DFT results

GaInS6Sc2 [P-6m2] / MACE-MPA-0 (machine-learned potential) / average volume per atom 22.3 Å3/atom
O2Sc2Se [I4/mmm] / GW (G0W0@PBE) / calculated band-gap energy 2.57 eV
Sc2AlP3 [P-6m2] / PBEsol / average DOS within approximately ±0.2 eV of the Fermi level 0.190 states/eV per atom
H2NaO2Rb [Pm], biaxially strained by +3% in the (001) plane / r2SCAN / average volume per atom 16.9 Å3/atom
ordered ZnSe0.5Te0.5 [R3m], under an applied pressure of 3 GPa / PBEsol / average volume per atom 24.0 Å3/atom
CrSb2V [P-3m1] / PBEsol / ΔEf 0.08 eV per atom
ordered Hg0.5Zn0.5Te [P-4m2], biaxially strained by -3% in the (110) plane / PBE / relative change in the (110) interplanar spacing 3.636 %
AlBNSb [P-6m2], keeping the AlBNAs lattice / r2SCAN+D3(BJ)+SOC / lowest zone-centre optic mode frequency (negative when imaginary) -367.6 cm⁻¹
Ge2HfPd2Pt [P2/m] / PET-OMAD-S (machine-learned potential) / polycrystalline shear modulus in the Voigt-Reuss-Hill approximation 30.28 GPa / isotropic Young's modulus in the Voigt–Reuss–Hill (VRH) scheme 85.22 GPa
Cl8Li6Mg [Fm-3m] / PBE0@PBE / calculated band-gap energy 8.56 eV
HfMg4Se8Ti [P2221] / MACE-MPA-0+D3(BJ) (machine-learned potential) / polycrystalline shear modulus in the Voigt-Reuss-Hill approximation 16.26 GPa / isotropic Young's modulus in the Voigt–Reuss–Hill (VRH) scheme 44.49 GPa / Hill-averaged Poisson ratio 0.368 / polycrystalline longitudinal sound velocity 4.042 km/s / speed of sound (shear waves, polycrystal) 1.849 km/s / θD from elastic constants 215.6 K
CdMn2O6Si [P-3m1] / optB88-vdW (remark: not the ground state) / net spin moment 0.80 Bohr magnetons per atom
MoN2Ti [P-6m2] / PBEsol / ΔEf -1.12 eV per atom
chalcopyrite AgGaS2 [I-42d] / PW91 / average volume per atom 22.1 Å3/atom [experiment: volume 21.30 Å³/atom (diffraction)]
AlBi2Cl2Pd3 [I-4m2], under an applied pressure of 1 GPa / PBE+D3(BJ) / lattice parameter a 3.604 angstrom / unit-cell edge length c 26.23 angstrom / mass per unit volume 8.137 g cm⁻³ / average nearest-neighbor distance ⟨dNN⟩ 2.691 angstrom / d_min(Cl–first shell) 2.765 angstrom / distance from chlorine to the furthest atom in its first coordination sphere 2.765 angstrom
cubic BaPbO3 [Pm-3m] / PBEsol / ΔEf -1.76 eV per atom
Ga2In2SSe3, 2D sheet, biaxially strained in plane by +1.5% / PBE (remark: doubtful) / electron affinity (EA) 4.33 eV
4H-CdTe [P63mc] / PBEsol (remark: without LO-TO splitting) / highest phonon wavenumber at q = 0 (without LO–TO splitting) 158 cm⁻¹ [experiment: CdTe (F-43m): highest zone-centre phonon 141 cm⁻¹ (Raman scattering)]
MoSeTe, 2D sheet / r2SCAN (remark: doubtful) / VBM depth below vacuum 5.74 eV
anti-CdI2-type OTi2 [P-3m1], biaxially strained by +1% in the (0001) plane / PET-MAD-S 1.6 (machine-learned potential) / E(ε) − E(0) 2.411 meV/atom / average in-plane stress (σxx + σyy)/2 (tensile > 0) 3.112 GPa
AlGa2LuO6 [R3], R3-ordered, unlike-pair fraction 23% / SevenNet-l3i5 (machine-learned potential) / ΔEf -2.54 eV per atom
Ge2HfO8Si [Pmmm], +0.5% uniaxial strain parallel to [001] / SevenNet-0 (machine-learned potential) / average volume per atom 10.1 Å3/atom
Ba2TiNbO6 [P4/mmm] / AM05 / average volume per atom 13.2 Å3/atom
MoO9W2 [P4/mmm], under an applied pressure of 2 GPa / r2SCAN / average volume per atom 13.6 Å3/atom